{"compound": "In3Se2S2", "space_group": "C2/m", "method": "PET-OMat-S (machine-learned potential)", "average volume per atom [A^3/atom]": 24.9}
{"compound": "Ga2Zn2Pt2Sc", "space_group": "R-3m", "method": "PET-MAD-S 1.6 (machine-learned potential)", "average volume per atom [A^3/atom]": 16.3}
{"compound": "Sb6SSe3Te5", "space_group": "Cm", "method": "r2SCAN+D3(BJ)", "average volume per atom [A^3/atom]": 30.1}
{"compound": "PtTi5", "space_group": "P2/m", "method": "PET-OMAD-S (machine-learned potential)", "average volume per atom [A^3/atom]": 15.9}
{"compound": "AuCu2Zn", "space_group": "F222", "method": "DFT (r2SCAN)", "average volume per atom [A^3/atom]": 13.5}
{"compound": "ordered ZnSn0.25Ge0.25Si0.5As2", "space_group": "P1", "method": "DFT (PBEsol)", "average volume per atom [A^3/atom]": 22.7}
{"compound": "LuY6LaSi8", "space_group": "Cm", "method": "hybrid DFT (HSE06)", "average volume per atom [A^3/atom]": 22.0}
{"compound": "ordered CdS0.4Se0.6", "space_group": "C2", "method": "DFT (PBEsol)", "average volume per atom [A^3/atom]": 26.7}
{"compound": "In2RuZr6", "space_group": "P-62m", "method": "DFT (PBEsol)", "average volume per atom [A^3/atom]": 21.2}
{"compound": "FeRuLaSi2", "space_group": "I-4m2", "method": "DFT (PBEsol)", "average volume per atom [A^3/atom]": 16.6}
{"compound": "Pt2Ge", "space_group": "Pnma", "method": "DFT (PBEsol)", "average volume per atom [A^3/atom]": 15.3}
{"compound": "ZnPtHfMg", "space_group": "F-43m", "method": "PET-OMAD-S (machine-learned potential)", "average volume per atom [A^3/atom]": 16.6}
{"compound": "PtPdNa2K2As4", "space_group": "C2/m", "method": "vdW-DF2", "average volume per atom [A^3/atom]": 26.9}
{"compound": "BaCaPdO3", "space_group": "C2/c", "method": "DFT (PBEsol)", "average volume per atom [A^3/atom]": 15.1}
{"compound": "K6O2Se", "space_group": "P-31m", "method": "DFT (r2SCAN)", "average volume per atom [A^3/atom]": 32.0}
{"compound": "TiHf2Si2", "space_group": "C2/m", "method": "MACE-MPA-0 (machine-learned potential)", "average volume per atom [A^3/atom]": 17.4}
{"compound": "VTi3CN3", "space_group": "R3m", "method": "DFT (PBEsol)", "average volume per atom [A^3/atom]": 9.2}
{"compound": "ordered Al0.5In0.25Ga0.25P0.75Sb0.25", "space_group": "Amm2", "method": "SevenNet-0 (machine-learned potential)", "average volume per atom [A^3/atom]": 24.1}
{"compound": "InCaNaF6", "space_group": "P3", "method": "DFT (r2SCAN)", "average volume per atom [A^3/atom]": 11.6}
{"compound": "AlAu2Ag4Cu2", "space_group": "Cm", "method": "EAM (force field)", "average volume per atom [A^3/atom]": 15.9}
{"compound": "Ga4Rh5Fe", "space_group": "P4/mmm", "method": "DFT (r2SCAN)", "average volume per atom [A^3/atom]": 13.5}
{"compound": "KHI2", "space_group": "I4/mcm", "method": "DFT (PBEsol)", "average volume per atom [A^3/atom]": 33.4}
{"compound": "brannerite-type Ti2UO6", "method": "DFT (PBEsol)", "average volume per atom [A^3/atom]": 12.1, "measured": "volume = 12.45 Å³/atom (diffraction)"}
{"compound": "Bi4Pt2PdNi", "space_group": "P2/m", "method": "DFT (r2SCAN)", "average volume per atom [A^3/atom]": 22.1}